{"formula": "CsBa₂SnS₄Cl", "sg": "P2₁/c", "xc": "revPBE", "formation energy [eV atom⁻¹]": -1.53}
{"formula": "ZrSeS", "sg": "P3m1", "xc": "vdW-DF2", "formation energy [eV atom⁻¹]": -1.55}
{"formula": "Co₄Nb₂O₉", "sg": "P3̄c1", "xc": "PBE0", "formation energy [eV atom⁻¹]": -2.12}
{"formula": "Ca₄PrO(BO₃)₃", "sg": "Cm", "xc": "r2SCANh", "formation energy [eV atom⁻¹]": -3.21}
{"formula": "half-Heusler HfCoSb", "sg": "F-43m", "xc": "DFT-PBE", "formation energy [eV atom⁻¹]": -0.68}
{"formula": "Tl₃PS₄", "sg": "Pnma", "xc": "optB86b-vdW", "formation energy [eV atom⁻¹]": -0.45}
{"formula": "Hf₅Sn₃", "sg": "P6₃/mcm", "xc": "DFT (LDA)", "formation energy [eV atom⁻¹]": -0.46}
{"formula": "delafossite PdCrO₂", "xc": "DFT-HSE06", "formation energy [eV atom⁻¹]": -1.64}
{"formula": "CsLiSO₄", "sg": "Pnma", "xc": "rVV10", "formation energy [eV atom⁻¹]": -1.99}
{"formula": "kagome Fe₃Sn₂", "xc": "vdW-DF-cx", "formation energy [eV atom⁻¹]": -0.01}
{"formula": "B2 ScAu", "xc": "PET-MAD (a learned potential that was trained on r2SCAN), at its own relaxed structure and not DFT's", "formation energy [eV atom⁻¹]": -0.85, "experiment": "formation enthalpy = -152 kJ/mol"}
{"formula": "K₂ReH₉", "sg": "P6̄2m", "xc": "B3LYP", "formation energy [eV atom⁻¹]": -0.32}